DFT results

Calculations on europium (Eu) (Im-3m) with GGA-PBE yield a shear modulus of a randomly oriented polycrystal of 8.65 GPa, a Young's modulus (isotropic average) of 21.6 GPa, an isotropic Poisson ratio ν of 0.250, a C11 of 18.0 GPa, a C12 of 12.6 GPa and a C13 of 12.6 GPa. When Eu (bcc, Im-3m) is measured, the shear modulus is 7.9 GPa (300 K), the Young's modulus is 18.2 GPa (298 K) and the Poisson's ratio is 0.152.
With BLYP, we obtain for manganese(II,III) oxide (Mn3O4) (I41/amd) a shear modulus of a randomly oriented polycrystal of 45.4 GPa, a Young's modulus (isotropic average) of 119 GPa, an isotropic Poisson ratio ν of 0.311, a C11 of 244 GPa, a C12 of 73.9 GPa and a C13 of 72.5 GPa.
With revTPSS, we obtain for scheelite-type BaWO4 (I41/a) a shear modulus of a randomly oriented polycrystal of 24.0 GPa, a Young's modulus (isotropic average) of 63.3 GPa, an isotropic Poisson ratio ν of 0.319, a C11 of 91.7 GPa, a C12 of 53.4 GPa and a C13 of 40.4 GPa.
With LDA, we obtain for chalcopyrite CuGaS2 (I-42d) a shear modulus of a randomly oriented polycrystal of 41.3 GPa, a Young's modulus (isotropic average) of 108 GPa, an isotropic Poisson ratio ν of 0.313, a C11 of 130 GPa, a C12 of 78.9 GPa and a C13 of 79.6 GPa.
Calculations on aluminum (Al) with SCAN yield a shear modulus of a randomly oriented polycrystal of 22.3 GPa, a Young's modulus (isotropic average) of 61.1 GPa, an isotropic Poisson ratio ν of 0.373, a C11 of 111 GPa, a C12 of 65.2 GPa and a C13 of 65.2 GPa. Experimentally, it has a shear modulus of 26 GPa (fcc), a Young's modulus of 70 GPa (bulk), a Poisson's ratio of 0.33 (>99.5% pure), a C11 of 107 GPa (face-centred cubic, literature experiment) and a C12 of 62.2 GPa (cubic, single crystal).
With B3LYP, we obtain for Ti2GaN (titanium gallium nitride) (P63/mmc) a shear modulus of a randomly oriented polycrystal of 115 GPa, a Young's modulus (isotropic average) of 279 GPa, an isotropic Poisson ratio ν of 0.217, a C11 of 324 GPa, a C12 of 79.4 GPa and a C13 of 96.4 GPa.
With HSEsol, we obtain for ureyite (NaCrSi2O6) a shear modulus of a randomly oriented polycrystal of 81.7 GPa, a Young's modulus (isotropic average) of 205 GPa, an isotropic Poisson ratio ν of 0.252, a C11 of 236 GPa, a C12 of 98.0 GPa and a C13 of 63.1 GPa.
Calculations on half-Heusler ZrCoSb with LDA yield a shear modulus of a randomly oriented polycrystal of 89.1 GPa, a Young's modulus (isotropic average) of 225 GPa, an isotropic Poisson ratio ν of 0.265, a C11 of 311 GPa, a C12 of 83.8 GPa and a C13 of 83.8 GPa. As measured, it has a Young's modulus of 207 GPa (half-Heusler, polycrystal, PEM).